Calculated properties

crystal & symmetry & case & experiment & method & remark & electron effective mass [m_0] \\
\hline
zinc-blende CdSe & F-43m, #216 & (001)-plane biaxial strain: +0.5% & CdSe (F-43m): electron mass = 0.119 m_e (film, doped, 10.5 nm, 4.2 K, cyclotron resonance) & RPBE & - & 0.06 \\
3C-SiC & F-43m, #216 & under 9 GPa & SiC (3C, F-43m) at ambient pressure: electron mass = 0.32 m_e (conductivity) & DFT-PBEsol & - & 0.28 \\
LiKTe & P4/nmm, #129 & under 2 GPa & - & rev-vdW-DF2 & - & 0.25 \\
Sr3BaS4 & Pm-3m, #221 & - & - & DFT-r2SCAN & - & 0.43 \\
ZnBeS2 & P-4m2, #115 & - & - & DFT (LDA) & - & 0.41 \\
zinc-blende BAs & - & (111)-plane biaxial strain: -2.4% & - & DFT-PBE & - & 0.31 \\
tetragonal MgF2 & - & under 4 GPa & - & DFT-PBE & - & 0.52 \\
fluorite CaF2 & - & (001)-plane biaxial strain: -3% & - & DFT-PBEsol & - & 0.56 \\
NaNGeO & R3m, #160 & - & - & DFT-r2SCAN & - & 0.37 \\
delafossite LaCuO2 & R-3m & - & - & DFT-r2SCAN & - & 0.75 \\
zinc-blende AlP & F-43m, #216 & under uniaxial strain of +0.8% in the [001] direction & - & DFT (LDA) & - & 0.32 \\
fluorite-type BaCl2 & - & - & - & DFT-PBEsol & doubtful & 0.92 \\
zinc-blende ZnS & F-43m & at 3 GPa & ZnS (zincblende, F-43m) at ambient pressure: electron mass = 0.34 m_e (average mass at zone centre) & DFT-r2SCAN & - & 0.20 \\
B2PSb & R3m, #160 & under uniaxial strain of +3% in the [0001] direction & - & r2SCAN+D4 & - & 0.31 \\
InScN2 & R3m, #160 & under 5 GPa & - & DFT (LDA) & - & 0.21 \\
Al2GaP3 & I-4m2, #119 & under uniaxial strain of +1.6% in the [001] direction & - & DFT-PBEsol & - & 0.34 \\
AlInN2 & P3m1, #156 & - & - & DFT-PBEsol & - & 0.13 \\
KAs4O6Cl & P6/mmm & - & - & DFT-PBEsol & - & 0.39 \\
zinc-blende CdTe & - & biaxially strained by +1.5% in the (001) plane, cell otherwise fixed & unstrained CdTe (F-43m): electron mass = 0.11 m_e (density-of-states) & DFT-PBEsol & - & 0.05 \\
PdK2Br4 & P4/mmm, #123 & under uniaxial strain of +3% in the [001] direction & - & SCAN & - & 0.77 \\
rock-salt CaTe & Fm-3m, #225 & under 0.5 GPa & - & DFT-PBE & - & 0.34 \\
Al2ScYN4 & R-3m, #166 & - & - & DFT-PBE & - & 0.33 \\
half-Heusler HfPtGe & F-43m & +2.4% uniaxial strain along [001], other dimensions held & - & AM05 & doubtful & 0.28 \\
rock-salt BaS & - & (001)-plane biaxial strain: +0.5% & - & DFT-r2SCAN & doubtful & 0.45 \\